Simulation summary

Compound & Symmetry & Case & Functional & Result & observed \\
\hline
TaN & P-62m & (10-10) surface, 12.0 Å film & DFT-PBEsol & surface energy per unit area 3.00 J m⁻² & - \\
PbSnSeTe & R3m & (11-20) surface, 8.8 Å film & DFT-PBEsol & surface energy per unit area 0.32 J m⁻² & - \\
6H-zinc sulfide & - & (10-10) slab, 7.5 Å film & MACE-MPA-0 (machine-learned potential) & surface energy per unit area 0.76 J m⁻² & - \\
ThSiO4 & I41/amd & (100) surface, 10.7 Å film & DFT-HSE06 & calculated bandgap energy 5.90 eV & - \\
MoReS2Te2 & Imm2 & (110) surface, 15.0 Å film & DFT-PBEsol & mean density of states in a window of roughly ±0.2 eV centred on E_F 0.313 states/eV per atom & - \\
Th-Fe compound ThFe2 & Fd-3m & - & DFT (LDA) & mean density of states in a window of roughly ±0.4 eV centred on E_F 1.420 states/eV per atom; spin polarisation near the Fermi level -48.46 %; largest local magnetic moment (spin contribution) 1.732 Bohr magnetons & - \\
LuAl3O6 (lutetium aluminum oxide) & R3 & - & DFT-r2SCAN & lattice constant a 4.994 Å; unit-cell edge length c 13.21 Å & - \\
molybdenum monocarbide (MoC) & - & (11-20) slab, about 7 Å thick, with Si for the outermost C & DFT-PBE & mean density of states in a window of roughly ±0.2 eV centred on E_F 0.588 states/eV per atom & - \\
ZrPtSi (zirconium platinum silicide) & F-43m & (110) slab, 10.7 Å film & DFT-PBEsol & surface energy per unit area 2.19 J m⁻² & - \\
Ni-Fe compound NiFe & P-6m2 & (11-20) slab, 4.9 Å film & DFT-PBE & mean density of states in a window of roughly ±0.2 eV centred on E_F 0.926 states/eV per atom; largest local magnetic moment (spin contribution) 3.062 Bohr magnetons & - \\
RuCoSi2 & P21 & (001) surface, 13.7 Å film & DFT-PBEsol & average nearest-neighbour interatomic distance 2.326 Å; height difference between the highest and lowest nuclei in the film 12.14 Å; shortest nearest-neighbor distance 2.262 Å & - \\
CdZnSe2 (cadmium zinc selenide) & P-4m2 & - & DFT (LDA) & calculated widest gap in the density of states around E_F 0.574 eV; calculated energy gap between occupied and unoccupied states 0.574 eV & CdZnSe2 (alloy, F-43m): band gap 2.1 eV (experimental value quoted from Adachi's 2009 compilation) \\